Simulation summary

PBEsol+DMFT run on hexagonal CoIrV (space group P63/mmc) finished: largest lasting moment of a d shell in the paramagnet = 0.167 μB, largest instantaneous moment of a d shell = 1.834 μB, mass enhancement of the quasiparticles = 1.272
PET-OMat-S (machine-learned potential) run on cubic ZnCoAuHf (space group F-43m) (remark: not the ground state; without LO-TO splitting) finished: top optical phonon = 154 cm-1
DFT-LDA run on cubic Sn3P4 (space group P-43m) finished: volume = 23.6 Å³/atom
optPBE-vdW run on Heusler SnRu2Ti finished: lowest optical phonon at the zone centre (negative if imaginary) = 200.0 cm⁻¹
r2SCAN meta-GGA run on hexagonal Al3Ga2PtSc3 (space group P-62m) finished: density of states within about 0.2 eV of the Fermi level = 0.238 states/eV per atom
r2SCAN meta-GGA run on tetragonal Al2Pd3 (space group I4/mmm) finished: lowest optical phonon at the zone centre (negative if imaginary) = 99.08 cm⁻¹
DFT (PBEsol) run on beta-beryllium oxide, +4.5% biaxial (110) strain at constant perpendicular cell length finished: energy relative to the unstrained cell = 43.96 meV/atom, mean in-plane stress, positive in tension = 20.05 GPa
DFT (PBEsol) run on orthorhombic VTi3Si2 (space group Cmmm) (remark: without LO-TO splitting) finished: top optical phonon = 385 cm-1
HSE06 hybrid DFT run on trigonal K2Rb3CsAs2 (space group P3m1), at a pressure of 2 GPa finished: calculated band gap = 0.69 eV
SCAN run on tetragonal NiTiZr (space group P4/nmm) finished: density of states within about 0.2 eV of the Fermi level = 1.040 states/eV per atom
HSE06 hybrid DFT run on monoclinic AuMgRbSe2 (space group P2/c) finished: calculated band gap = 3.01 eV
r2SCAN meta-GGA run on TiCu3 (space group Pmmn), -3% uniaxial strain along [010] finished: volume = 12.5 Å³/atom
r2SCAN+rVV10 run on clausthalite (lead selenide), +1% (110) biaxial strain finished: volume = 29.3 Å³/atom; vs expt.: unstrained PbSe (Fm-3m): volume = 28.67 Å³/atom (298 K, diffraction)
optB88-vdW run on cubic Sn8HgZn3 (space group Pm-3m) (remark: doubtful) finished: density of states within about 0.4 eV of the Fermi level = 0.370 states/eV per atom
TM run on Ti2CuAg3 (space group P-6m2) finished: calculated band gap = 0.00 eV
HSE06 hybrid DFT run on cubic Sr3BaO4 (space group Pm-3m), -1% (001) biaxial strain finished: calculated band gap = 3.81 eV